DFT results

With DFT-PBE, we obtain for InGaNSb (space group P2221) (remark: without LO-TO splitting) a maximum zone-center phonon frequency (no LO-TO splitting) of 458 cm-1.

With MACE-MPA-0 (machine-learned potential), we obtain for WMoRh$_3$Al$_7$ (space group P312) (remark: without LO-TO splitting) a maximum zone-center phonon frequency (no LO-TO splitting) of 295 cm-1.

With DFT-r2SCAN, we obtain for rock-salt PbSe (space group Fm-3m) (-0.8% biaxial strain in the (001) plane) (remark: without LO-TO splitting) a maximum zone-center phonon frequency (no LO-TO splitting) of 46 cm-1. In experiments on unstrained PbSe (Fm-3m), the zone-centre TO phonon is 5.4 meV (far-infrared reflection).

With PET-OMat-S (machine-learned potential), we obtain for Ir2Pd2GeSi (space group P3m1) (remark: without LO-TO splitting) a maximum zone-center phonon frequency (no LO-TO splitting) of 334 cm-1.

Calculations on rhombohedral GeTe (under biaxial strain of -1.6% in the (0001) plane) with MACE-MPA-0 (machine-learned potential) (remark: without LO-TO splitting) yield a maximum zone-center phonon frequency (no LO-TO splitting) of 150 cm-1. Experimentally, unstrained GeTe (rhombohedral ferroelectric, R3m) has a highest zone-centre phonon of 127 cm⁻¹ (Raman scattering).

Calculations on Li2TaPO6 (space group P4/m) with MACE-MPA-0+D3(BJ) (machine-learned potential) (remark: without LO-TO splitting) yield a maximum zone-center phonon frequency (no LO-TO splitting) of 908 cm-1.

Calculations on CaAl$_2$Si$_2$ (space group P$\bar{3}$m1) (under biaxial strain of +1% in the (0001) plane) with DFT-PBEsol (remark: without LO-TO splitting) yield a maximum zone-center phonon frequency (no LO-TO splitting) of 378 cm-1.

Calculations on BaPd$_2$P$_2$ (space group P4/mmm) with rev-vdW-DF2 (remark: without LO-TO splitting) yield a maximum zone-center phonon frequency (no LO-TO splitting) of 297 cm-1.

Calculations on PbSb2O6-type CaSb$_2$O$_6$ (+2.25% strain along the [1$\bar{1}$00] axis, no transverse cell relaxation) with DFT-PBEsol (remark: without LO-TO splitting) yield a maximum zone-center phonon frequency (no LO-TO splitting) of 636 cm-1.

With PET-OMat-S (machine-learned potential), we obtain for TaMnRhAl (space group F$\bar{4}$3m) (remark: without LO-TO splitting) a maximum zone-center phonon frequency (no LO-TO splitting) of 303 cm-1.

With r²SCAN+D3(BJ), we obtain for In$_3$PSb$_2$ (space group Imm2) (remark: without LO-TO splitting) a maximum zone-center phonon frequency (no LO-TO splitting) of 309 cm-1.

Calculations on a 2D form of PtTe$_2$ (biaxial strain ε$_∥$ = +4%) with PET-OMAD-S (machine-learned potential) (remark: without LO-TO splitting) yield a maximum zone-center phonon frequency (no LO-TO splitting) of 171 cm-1.

With PET-MAD-S 1.6 (machine-learned potential), we obtain for SrBiO$_2$Cl (space group Cmcm) (remark: without LO-TO splitting) a maximum zone-center phonon frequency (no LO-TO splitting) of 571 cm-1.

Calculations on zinc-blende GaP (space group F$\bar{4}$3m) with DFT (LDA) (remark: without LO-TO splitting) yield a maximum zone-center phonon frequency (no LO-TO splitting) of 364 cm-1. Experiment gives it a highest zone-centre phonon of 366 cm⁻¹ (300 K, infrared reflectivity).

With DFT-PBE, we obtain for wurtzite GaAs (space group P63mc) (-3% biaxial strain in the (0001) plane) (remark: without LO-TO splitting) a maximum zone-center phonon frequency (no LO-TO splitting) of 271 cm-1. In experiments on GaAs (P63mc), the highest zone-centre phonon is 267 cm⁻¹ (nanostructure, Raman scattering at room temperature).

Calculations on Mg$_2$CuZnS$_4$ (space group P4mm) with PET-OMAD-S (machine-learned potential) (remark: without LO-TO splitting) yield a maximum zone-center phonon frequency (no LO-TO splitting) of 316 cm-1.

Calculations on Al$_4$SbPAs$_2$ (space group Pm) (-0.75% strain applied along the [001] axis) with DFT-PBEsol (remark: without LO-TO splitting) yield a maximum zone-center phonon frequency (no LO-TO splitting) of 405 cm-1.

Calculations on wurtzite AlN (space group P63mc) with DFT (LDA) (remark: without LO-TO splitting) yield a maximum zone-center phonon frequency (no LO-TO splitting) of 733 cm-1. Experiment gives AlN (F-43m) a highest zone-centre phonon of 646 cm⁻¹ (film, infrared spectroscopic ellipsometry).

Calculations on β-SiC (-1.5% strain applied along the [110] axis) with Vashishta (force field) (remark: without LO-TO splitting) yield a maximum zone-center phonon frequency (no LO-TO splitting) of 917 cm-1. Experimentally, unstrained SiC (3C (zinc blende), F-43m) has a highest zone-centre phonon of 797.5 cm⁻¹ (292 K, FTIR reflectance).

With PBEsol+D3, we obtain for Li$_2$CdSnS$_4$ (space group I$\bar{4}$2m) (remark: without LO-TO splitting) a maximum zone-center phonon frequency (no LO-TO splitting) of 441 cm-1.

With MACE-MPA-0 (machine-learned potential), we obtain for Y2SeTe2 (space group P-6m2) (remark: without LO-TO splitting) a maximum zone-center phonon frequency (no LO-TO splitting) of 236 cm-1.

Calculations on VMoN$_2$ (space group Pmm2) with MACE-MPA-0 (machine-learned potential) (remark: without LO-TO splitting) yield a maximum zone-center phonon frequency (no LO-TO splitting) of 500 cm-1.

Calculations on ordered Ga$_{0.75}$Al$_{0.25}$P (space group P$\bar{4}$m2) with DFT (LDA) (remark: without LO-TO splitting) yield a maximum zone-center phonon frequency (no LO-TO splitting) of 460 cm-1.

Calculations on B27 TiSi (+1.5% strain applied along the [010] axis) with MACE-MPA-0 (machine-learned potential) (remark: without LO-TO splitting) yield a maximum zone-center phonon frequency (no LO-TO splitting) of 392 cm-1.

Calculations on HfTa$_3$Si$_3$Ge (space group Pm) with MACE-MPA-0 (machine-learned potential) (remark: without LO-TO splitting) yield a maximum zone-center phonon frequency (no LO-TO splitting) of 427 cm-1.

Calculations on ordered Mg$_{0.5}$Zn$_{0.5}$O (space group P4/mmm) with rigid-ion Morse (force field) (remark: without LO-TO splitting) yield a maximum zone-center phonon frequency (no LO-TO splitting) of 661 cm-1.

With DFT (LDA), we obtain for a 2D form of ZrS$_2$ (uniaxially strained in-plane by +1.2%, normal to a shortest lattice vector) (remark: without LO-TO splitting) a maximum zone-center phonon frequency (no LO-TO splitting) of 346 cm-1.

Calculations on ordered ZnSe$_{0.5}$Te$_{0.5}$ (space group P$\bar{4}$m2) (+2% strain applied along the [110] axis) with PET-MAD-S 1.6+D3(BJ) (machine-learned potential) (remark: without LO-TO splitting) yield a maximum zone-center phonon frequency (no LO-TO splitting) of 201 cm-1.

With Tersoff (force field), we obtain for Si5C3 (space group P-43m) (remark: without LO-TO splitting) a maximum zone-center phonon frequency (no LO-TO splitting) of 1686 cm-1.

With DFT-PBEsol, we obtain for LiAuO (space group Cmme) (remark: without LO-TO splitting) a maximum zone-center phonon frequency (no LO-TO splitting) of 722 cm-1.

Calculations on PbGe$_3$ (space group P$\bar{6}$m2) with MACE-MPA-0 (machine-learned potential) (remark: without LO-TO splitting) yield a maximum zone-center phonon frequency (no LO-TO splitting) of 246 cm-1.

With PET-OMat-S (machine-learned potential), we obtain for hexagonal close-packed Ru (under biaxial strain of +0.5% in the (0001) plane) (remark: without LO-TO splitting) a maximum zone-center phonon frequency (no LO-TO splitting) of 245 cm-1.